DFT results

Q: What does SevenNet-0 (machine-learned potential) give for low cristobalite (SiO₂)?
A: The volume is 15.4 Å³ per atom.
Experiment gives SiO2 (P41212) a volume of 14.27 Å³/atom (296 K, diffraction).

Task: estimate the DFT (PBEsol) result for P_C in Si₂CGe in P6₃mc (substitution level 1/8).
Answer: lattice constant a 3.505 Å, lattice constant c 11.81 Å, mean distance from the doped site to its 4 nearest neighbours 2.347 Å and change in volume per atom 4.574 %

Task: estimate the MACE-MPA-0 (machine-learned potential) result for AlGaB₃N₂P₃ in Cm (remark: doubtful: the cell and its end members may not have kept one structure).
Answer: energy of mixing from Al2B3N2P3 and Ga2B3N2P3 in the Cm structure 49.30 meV/atom

Q: What does DFT-LDA give for the (11-20) surface of LiNbS3 in R3c (12.6 Å film) (remark: doubtful: it includes the strain energy of another functional's geometry)?
A: The surface energy is 0.56 J/m².

Q: What does DFT (PBEsol) give for ordered In₀.₄Ga₀.₂Al₀.₄P in Cm?
A: The formation energy is -0.38 eV per atom.

Q: What does DFT (PBE) give for Cd_Ga (next to 1 As and 3 Sb) in CuPt-ordered GaAs₀.₅Sb₀.₅ (substitution level 1/14)?
A: The density of states within about 0.4 eV of the Fermi level is 0.139 states/eV per atom.

Task: estimate the DFT (PBEsol) result for NbWTi₂O₈ in Pm.
Answer: formation energy -2.72 eV per atom

Q: What does DFT (PBE) give for the TaW(010) surface in Cmmm (film thickness 13.9 Å)?
A: The surface energy is 2.74 J/m².

Q: What does MACE-MPA-0 (machine-learned potential) give for BaAgNiP₂ in I4̄m2 (remark: doubtful: it relaxed to a cell whose proportions differ from the given one's by over 8%)?
A: The shear modulus (Hill average) is 24.56 GPa, the Young's modulus (Hill average) is 65.25 GPa, the elastic constant C11 is 115.9 GPa, the elastic constant C12 is 34.23 GPa, the elastic constant C13 is 49.95 GPa and the elastic constant C33 is 76.20 GPa.

Task: estimate the PBE0@PBE result for the CaGaGeH(112̄0) surface in P3m1 (film thickness 8.3 Å).
Answer: calculated band gap 1.71 eV

Task: estimate the DFT (PBEsol) result for Ga_Ge in ordered Ge₀.₂₅Si₀.₇₅ in C2/m (substitution level 1/8).
Answer: calculated widest gap near the Fermi level 0.335 eV and calculated gap between filled and empty levels 0.000 eV

Q: What does SevenNet-0 (machine-learned potential) give for the L12 LaPd₃(111) surface in Pm3̄m (film thickness 7.3 Å)?
A: The surface energy is 0.94 J/m².